Calculated properties

With the RPA on formation and cohesion (on r²SCAN's orbitals), we obtain for BaSr2Ti2O7 in I4/mmm (remark: from hcp Ti) a random-phase-approximation (RPA) formation energy of -3.342 eV/atom.
With the RPA on formation and cohesion (on r²SCAN's orbitals), we obtain for LaAgO2 in R-3m, #166 a random-phase-approximation (RPA) formation energy of -2.29 eV/atom.
Calculations on PbVF6 in P-1, #2 with the RPA on formation and cohesion (on r²SCAN's orbitals) yield a random-phase-approximation (RPA) formation energy of -2.71 eV/atom.
With the RPA on formation and cohesion (on r²SCAN's orbitals), we obtain for NbV2P in Cmcm, #63 a random-phase-approximation (RPA) formation energy of -0.74 eV/atom.
Calculations on RaSn in Cmcm, #63 with the RPA on formation and cohesion (on r²SCAN's orbitals) (remark: from white Sn) yield a random-phase-approximation (RPA) formation energy of -0.70 eV/atom.
Calculations on CaMg2P2 in P-3m1, #164 with the RPA on formation and cohesion (on r²SCAN's orbitals) yield a random-phase-approximation (RPA) formation energy of -1.14 eV/atom and a RPA cohesive energy of 3.34 eV/atom.
Calculations on Mg3Al2Se6 in R-3m, #166 with the RPA on formation and cohesion (on r²SCAN's orbitals) yield a random-phase-approximation (RPA) formation energy of -1.32 eV/atom and a RPA cohesive energy of 3.57 eV/atom.
Calculations on PbSnO4 in Cmmm, #65 with the RPA on formation and cohesion (on r²SCAN's orbitals) (remark: from white Sn) yield a random-phase-approximation (RPA) formation energy of -1.43 eV/atom.
Calculations on TiVC in I-42d, #122 with the RPA on formation and cohesion (on r²SCAN's orbitals) (remark: from hcp Ti) yield a random-phase-approximation (RPA) formation energy of -0.58 eV/atom.
Calculations on ScNi4Sn in F-43m, #216 with the RPA on formation and cohesion (on r²SCAN's orbitals) (remark: from white Sn) yield a random-phase-approximation (RPA) formation energy of -0.41 eV/atom.
Calculations on KInO2 in R-3m, #166 with the RPA on formation and cohesion (on r²SCAN's orbitals) (remark: from fcc In) yield a random-phase-approximation (RPA) formation energy of -1.85 eV/atom.
Calculations on pyrochlore Mn2In2O7 with the RPA on formation and cohesion (on r²SCAN's orbitals) (remark: from α-Mn, fcc In and O2 molecules) yield a random-phase-approximation (RPA) formation energy of -1.861 eV/atom.
Calculations on B2 CaPd with the RPA on formation and cohesion (on r²SCAN's orbitals) yield a random-phase-approximation (RPA) formation energy of -0.634 eV/atom and a RPA cohesive energy of 3.20 eV/atom.
With the RPA on formation and cohesion (on r²SCAN's orbitals), we obtain for cubic SrF2 in Fm-3m a random-phase-approximation (RPA) formation energy of -4.19 eV/atom and a RPA cohesive energy of 5.19 eV/atom. As measured, it has a formation enthalpy of -1216 kJ/mol (298 K) and a cohesive energy of 367.1 kcal/mol, or 5.306 eV per atom.
With the RPA on formation and cohesion (on r²SCAN's orbitals), we obtain for BaHBr in P4/nmm a random-phase-approximation (RPA) formation energy of -1.68 eV/atom and a RPA cohesive energy of 3.44 eV/atom.
Calculations on trirutile magnesium antimonate with the RPA on formation and cohesion (on r²SCAN's orbitals) yield a random-phase-approximation (RPA) formation energy of -1.98 eV/atom and a RPA cohesive energy of 4.37 eV/atom. As measured, it has a formation enthalpy of -1733 kJ/mol (at 298 K, from the Gibbs energy and entropy).
Calculations on Heusler Co2FeSn in Fm-3m, #225 with the RPA on formation and cohesion (on r²SCAN's orbitals) (remark: from ferromagnetic hcp Co and white Sn) yield a random-phase-approximation (RPA) formation energy of -0.071 eV/atom.
With the RPA on formation and cohesion (on r²SCAN's orbitals), we obtain for CuGaSnS4 in I-4, #82 (remark: from white Sn) a random-phase-approximation (RPA) formation energy of -0.63 eV/atom.
Calculations on YCu4In in F-43m with the RPA on formation and cohesion (on r²SCAN's orbitals) (remark: from fcc In) yield a random-phase-approximation (RPA) formation energy of -0.322 eV/atom.
With the RPA on formation and cohesion (on r²SCAN's orbitals), we obtain for BaCa2P2 in P-3m1, #164 a random-phase-approximation (RPA) formation energy of -1.30 eV/atom and a RPA cohesive energy of 3.62 eV/atom.
With the RPA on formation and cohesion (on r²SCAN's orbitals), we obtain for Ba6N3Br2F in C2/m a random-phase-approximation (RPA) formation energy of -1.53 eV/atom and a RPA cohesive energy of 3.88 eV/atom.
Calculations on Rb2NaScF6 in Fm-3m, #225 with the RPA on formation and cohesion (on r²SCAN's orbitals) yield a random-phase-approximation (RPA) formation energy of -3.55 eV/atom.
With the RPA on formation and cohesion (on r²SCAN's orbitals), we obtain for CoNiGa2 in P4/mmm, #123 (remark: from ferromagnetic hcp Co) a random-phase-approximation (RPA) formation energy of -0.301 eV/atom.
Calculations on Cr5Ga in P-3m1, #164 with the RPA on formation and cohesion (on r²SCAN's orbitals) yield a random-phase-approximation (RPA) formation energy of -0.038 eV/atom and a RPA cohesive energy of 3.51 eV/atom.